- Al2AsIn2N3 (Pm): DFT-LDA (remark: doubtful: it includes the strain energy of another functional's geometry) formation energy per atom -0.5 eV atom⁻¹
- BaSr4Te5 (I4/mmm): AM05 (remark: doubtful: it includes the strain energy of another functional's geometry) formation energy per atom -1.7 eV atom⁻¹
- O2Sb2Se (I4/mmm): SCAN formation energy per atom -0.9 eV atom⁻¹
- Pd3Zr (I4/mmm): PET-OMAD-S (machine-learned potential) formation energy per atom -0.8 eV atom⁻¹; vs experiment: Pd3Zr (P63/mmc): formation enthalpy -337.6 kJ/mol (powder, direct synthesis calorimetry)
- K2PdS2 (Cmc21): r2SCAN+D3(BJ)-ATM (remark: doubtful: it includes the strain energy of another functional's geometry) formation energy per atom -1.1 eV atom⁻¹
- Zn3HgSSeTe2 (Cm): hybrid DFT (HSE06) formation energy per atom -0.6 eV atom⁻¹
- Ga3AlBP5 (Imm2): PET-MAD-S 1.6 (machine-learned potential) formation energy per atom -0.4 eV atom⁻¹
- ferric arsenate (FeAsO4) (I41md): DFT (r2SCAN) (remark: doubtful: the cell isn't fully relaxed) formation energy per atom -1.3 eV atom⁻¹; vs experiment: FeAsO4 (P21/c): formation enthalpy -899 kJ/mol, or -1.553 eV/atom (298.15 K, calorimetry)
- WOCl4 (I4): rVV10 formation energy per atom -1.4 eV atom⁻¹; vs experiment: formation enthalpy -689 kJ/mol (tetragonal)
- BeCo3Ta2 (R-3m): OFR2 formation energy per atom -0.3 eV atom⁻¹
- As3PPd2Rb4 (Pm): MACE-MPA-0 (machine-learned potential) formation energy per atom -0.5 eV atom⁻¹
- Al2BaS2Se2 (Cccm): DFT-LDA (remark: doubtful: it includes the strain energy of another functional's geometry) formation energy per atom -1.4 eV atom⁻¹
- C2NbW2 (R-3m): DFT (PBEsol) formation energy per atom -0.3 eV atom⁻¹
- Ga2Ge2O7 (Fd-3m): r2SCAN+D3(BJ) formation energy per atom -1.7 eV atom⁻¹
- SeTeW (Pm): RPA@r2SCAN formation energy per atom -0.4 eV atom⁻¹
- IrNi3Sc2 (R-3m): PET-OMat-S (machine-learned potential) formation energy per atom -0.6 eV atom⁻¹
- Ge5Si7 (P3m1): DFT-LDA formation energy per atom 0.0 eV atom⁻¹
- anti-CdCl2-type diyttrium carbide: MACE-MPA-0 (machine-learned potential) formation energy per atom -0.3 eV atom⁻¹
- HgK2Se (Fm-3m): DFT (PBEsol) formation energy per atom -0.8 eV atom⁻¹
- In6Pt (P4/mmm): DFT (r2SCAN) formation energy per atom -0.2 eV atom⁻¹
- CuGe2As3 (Imm2): hybrid DFT (HSE06) formation energy per atom -0.1 eV atom⁻¹
- TaNi2In (Fm-3m): MACE-MPA-0 (machine-learned potential) formation energy per atom -0.2 eV atom⁻¹
- GeLa4Pt2Si5 (Fmm2): PET-OMat-S (machine-learned potential) formation energy per atom -1.0 eV atom⁻¹
- Cs2TaSCl5 (I4mm): DFT (r2SCAN) formation energy per atom -1.9 eV atom⁻¹